Calculated properties

crystal, experiment, method, mean atomic volume [Å³ per atom]
bcc indium, In (I4/mmm): volume 26.14 Å³/atom (diffraction), CHGNet 0.3.0 (machine-learned potential), 28.1